Benchmark for GdCu4In (F-43m)

Lattice constant a: expt.: 7.233 Å (295 K, powder X-ray diffraction) | calculated: DFT-PBEsol 7.155 Å